Q: What does DD-r2SCANH with spin-orbit coupling give for BaLa₂O₂F₄ (space group I4/mmm)?
A: The difference between the lowest direct and fundamental band gaps (E_dir − Eg) in DD-r2SCANH is 0.24 eV.

Q: What does r2SCAN meta-GGA give for interstitial H in NpOsB4 (space group Cmmm)?
A: The Eb of one added H atom is -1.18 eV, the ΔV on adding one H atom is 3.0 Å^3 and the M_tot(host cell + one H atom) − M_tot(host cell) is 0.04 μ_B.

Task: estimate the DFT (PBE) result for NbRh₃ (space group P6₃/mmc).
Answer: cell volume per atom 14.7 Å³/atom
Experiment gives NbRh3 (Pm-3m) a volume of 14.43 Å³/atom (diffraction).

Q: What does r2SCAN meta-GGA give for Ca3PH2Br (space group P4/mmm)?
A: The calculated density is 2.22 g/cm³ and the decomposition energy ΔEd (compound minus competing phases) is 205 meV per atom.

Q: What does r2SCAN+rVV10 give for RbSb₄O₆I (space group P6/mmm)?
A: The net magnetization is 0.00 μB per atom.

Q: What does r2SCAN meta-GGA give for Lu2NiPdAl4 (space group Amm2) (no spin)?
A: The heat of formation is -0.74 eV per atom.

Task: estimate the DFT code (PBEsol) result for Si: the Si(001) surface with 1 B, 2 P and 2 H added, and 2 Si removed, structure 712e75.
Answer: E − E_initial -2.19 eV

Q: What does VASP (PBEsol with hybrid band edges) give for WS₂:Nb (N_Nb = 10^20.6 cm⁻³, T_growth = 1100 °C, anion share = 0.7) (remark: in holes, at the solubility limit)?
A: The base-10 logarithm of the doping limit per cm³ is 20.44.

Q: What does r2SCAN+rVV10 give for a TlScSe₂(0001) slab (space group P3̄m1)?
A: The E_vac − E_VBM is 4.12 eV.

Q: What does our DFT code (PBE) give for Hf on nitride planes Al·Al·Al·Al·Al·Al·Al·Al·Al·Al·Al·Al·Al·Ga on GaN at +0% strain, In in channel plane 3 (remark: planes in order from the GaN)?
A: The sheet concentration Ns is 32.9 10¹²/cm², the smallest out-of-plane buckling of a nitride atomic layer is 0.57 Å, the two-dimensional electron gas (2DEG) depth is 5.75 Å and the sub-band separation is 0.978 eV.

Q: What does r2SCAN meta-GGA give for ScOsP (space group P6̄2m)?
A: The calculated energy band gap is 0.00 eV.

Task: estimate the DFT code (PBEsol) result for SiC: 4H-SiC with 1 C, 2 N and 1 P added, and 3 Si removed, structure 627e10.
Answer: E − E_initial -12.39 eV